{"formula": "tetragonal ZnSc2LuN", "sg": "P4/mmm", "xc": "LDA+U+SOC", "electronic DOS in a window of about ±0.2 eV centered on the Fermi energy [states/eV per atom]": 0.881}
{"formula": "SnHfGe2", "sg": "Pmc21", "xc": "r2SCAN", "formation energy from the elements [eV per atom]": 0.08}
{"formula": "LuSiO", "sg": "R-3m", "case": "+3.38% shear strain between [11-20] and [1-100]", "xc": "WC", "E_strained − E_unstrained [meV/atom]": 3.731, "σ_shear [GPa]": 2.213}
{"formula": "monoclinic MoW2S4Te2", "sg": "Cm", "case": "under uniaxial strain of -1% in the [010] direction", "xc": "r2SCAN+D3(BJ)", "hole effective mass mh* harmonically averaged over directions [m_0]": 0.864, "E_strained − E_unstrained [meV/atom]": 1.300, "σ (uniaxial, tension positive) [GPa]": -1.991}
{"formula": "orthorhombic Cu2PtCo3", "sg": "Amm2", "xc": "LDA", "magnetization M [μ_B/atom]": 0.87}
{"formula": "alpha-Al4SiC4", "xc": "SevenNet-l3i5 (machine-learned potential)", "mean atomic volume [Å^3/atom]": 11.4, "expt.": "volume = 11.20 Å³/atom (298 K, diffraction)"}
{"formula": "Hg4Zn2SeTe5", "sg": "Cm", "xc": "HLE16", "computed minimum direct energy gap [eV]": 0.299}
{"formula": "tetragonal GaAu4Eu2Ge3", "sg": "P-4m2", "xc": "MACE-MPA-0 (machine-learned potential)", "remark": "without LO-TO splitting", "highest-frequency Γ mode without LO–TO splitting [cm-1]": 192}
{"formula": "monoclinic Zn10Au3CuMg2", "sg": "Cm", "xc": "HSE06", "electronic DOS in a window of about ±0.4 eV centered on the Fermi energy [states/eV per atom]": 0.235}
{"formula": "tetragonal Mg4SrBa3", "sg": "P4/mmm", "case": "under uniaxial strain of +3% in the [001] direction", "xc": "PBEsol", "electronic DOS in a window of about ±0.2 eV centered on the Fermi energy [states/eV per atom]": 0.859, "σ (uniaxial, tension positive) [GPa]": 0.154}
{"formula": "α-PbO2-type magnesium hydride", "case": "under uniaxial strain of +1.6% in the [010] direction", "xc": "PBEsol", "me* [m_0]": 0.51}
{"formula": "orthorhombic germanium monoxide (GeO)", "sg": "Pnma", "xc": "r2SCAN+rVV10", "Hill shear modulus [GPa]": 25.51, "aggregate Young's modulus Y (VRH) [GPa]": 62.81, "Poisson's ratio from the Hill-averaged bulk and shear moduli": 0.231}